DFT results

At the HSE06 hybrid DFT level, Rb2GaPu3O12 in C2/m, monoclinic shows a theoretical least direct gap of 2.47 eV. According to HSE06 hybrid DFT, RbGaUBr6 in P-31c, trigonal has a theoretical least direct gap of 2.65 eV. According to HSE06 hybrid DFT, K2SrMgCl6 in P21/c, monoclinic has a theoretical least direct gap of 6.86 eV and a theoretical band gap with spin-orbit coupling of 6.83 eV. According to HSE06 hybrid DFT, CaBi2TcO6 in P21/c, monoclinic has a theoretical least direct gap of 2.86 eV. At the HSE06 hybrid DFT level, AgRuTeO6 in P-31c, trigonal shows a theoretical least direct gap of 1.06 eV. At the HSE06 hybrid DFT level, KMgVCl6 in C2/c, monoclinic shows a theoretical least direct gap of 3.01 eV. According to r2SCAN+rVV10, PSeCl9 in Ima2, orthorhombic has a theoretical least direct gap of 2.55 eV. According to r2SCAN meta-GGA, Hf2ON2 in P1, triclinic has a theoretical least direct gap of 2.52 eV and a theoretical band gap with spin-orbit coupling of 2.41 eV. At the HSE06 hybrid DFT level, ZrIBr2 in Ama2, orthorhombic shows a theoretical least direct gap of 0.95 eV. In experiments on GdAlO3 (Pnma), the optical gap is 7.08 eV (host exciton energy). At the HSE06 hybrid DFT level, GdAlO3 in Pm-3m shows a theoretical least direct gap of 4.52 eV. At the HSE06 hybrid DFT level, PdClF2 in P1, triclinic shows a theoretical least direct gap of 1.64 eV. According to HSE06 hybrid DFT, Na6P4O10·4H2O in P-1, triclinic has a theoretical least direct gap of 4.96 eV and a theoretical band gap with spin-orbit coupling of 4.96 eV. According to HSE06 hybrid DFT, Cs6U5O12(AsO4)4 in P-1, triclinic has a theoretical least direct gap of 4.20 eV, a theoretical band gap with spin-orbit coupling of 3.82 eV and a theoretical least direct gap with spin-orbit coupling of 3.84 eV. At the HSE06 hybrid DFT level, Li3BiMnO6 in C2, monoclinic shows a theoretical least direct gap of 3.64 eV and a theoretical band gap with spin-orbit coupling of 3.60 eV. At the HSE06 hybrid DFT level, Ag4Br3Cl in Pmmn shows a theoretical least direct gap of 2.64 eV and a theoretical band gap with spin-orbit coupling of 2.41 eV. At the r2SCAN meta-GGA level, CsInSiO4 in Imm2 shows a theoretical least direct gap of 3.38 eV. At the r2SCAN+U level, NaMn2VF8 in Cmmm shows a theoretical least direct gap of 1.89 eV. According to HSE06 hybrid DFT, CsAg2BiS3 in P21/c, monoclinic has a theoretical least direct gap of 1.82 eV, a theoretical band gap with spin-orbit coupling of 1.25 eV and a theoretical least direct gap with spin-orbit coupling of 1.34 eV. According to HSE06 hybrid DFT, Y(CN2)F in Cmcm, orthorhombic has a theoretical least direct gap of 4.08 eV and a theoretical band gap with spin-orbit coupling of 4.08 eV. At the r2SCAN+U level, AgMnVO4 in Pnma shows a theoretical least direct gap of 2.37 eV. At the GW (G0W0@r2SCAN) level, MgAs2 in I4122, tetragonal shows a theoretical least direct gap of 1.72 eV, a quasiparticle weight at valence top of 0.76, a quasiparticle weight at conduction bottom of 0.79, a theoretical band gap with spin-orbit coupling of 1.70 eV and a theoretical least direct gap with spin-orbit coupling of 1.70 eV. According to HSE06 hybrid DFT, Tl4PuS4 in C2/m, monoclinic has a theoretical least direct gap of 1.23 eV. According to HSE06 hybrid DFT, Rb2MnBr3Cl in Ama2 has a theoretical least direct gap of 4.87 eV. According to HSE06 hybrid DFT, CoSe in Pmmn, orthorhombic has a theoretical least direct gap of 0.92 eV. According to HSE06 hybrid DFT, CaMgPuN3 in P21/m, monoclinic has a theoretical least direct gap of 0.75 eV. According to HSE06 hybrid DFT, PaOBr in R-3m, rhombohedral has a theoretical least direct gap of 1.06 eV. At the HSE06 hybrid DFT level, Rb2BaU2S7 in I4/mmm shows a theoretical least direct gap of 2.03 eV. According to HSE06 hybrid DFT, Rb2HfBr4Cl2 in C2/m, monoclinic has a theoretical least direct gap of 4.35 eV, a theoretical band gap with spin-orbit coupling of 4.28 eV and a theoretical least direct gap with spin-orbit coupling of 4.28 eV. At the HSE06 hybrid DFT level, Tl2NiNp3O12 in C2/m, monoclinic shows a theoretical least direct gap of 2.59 eV. According to HSE06 hybrid DFT, Li2HfBr6 in P-31c, trigonal has a theoretical least direct gap of 4.45 eV, a theoretical band gap with spin-orbit coupling of 4.12 eV and a theoretical least direct gap with spin-orbit coupling of 4.24 eV. At the GW (G0W0@r2SCAN) level, MgIn2Se4 in R-3m, rhombohedral shows a theoretical least direct gap of 1.73 eV, a quasiparticle weight at valence top of 0.77, a quasiparticle weight at conduction bottom of 0.80, a theoretical band gap with spin-orbit coupling of 1.61 eV and a theoretical least direct gap with spin-orbit coupling of 1.61 eV. At the HSE06 hybrid DFT level, Rb2TlMn2Cl7 in I4/mmm, tetragonal shows a theoretical least direct gap of 5.42 eV and a theoretical band gap with spin-orbit coupling of 4.96 eV.